AlB2-type HfB$_{2}$ [#191]
functional: OFR2
atomic volume: 9.8 Å^3/atom
measured: volume 9.90 Å³/atom (diffraction)

tetragonal Na$_{2}$GeN$_{2}$ [#139]
functional: DFT (PBEsol)
Hill shear modulus: 14.13 GPa
polycrystalline Young's modulus (Hill): 37.92 GPa
Poisson's ratio from the Hill-averaged bulk and shear moduli: 0.341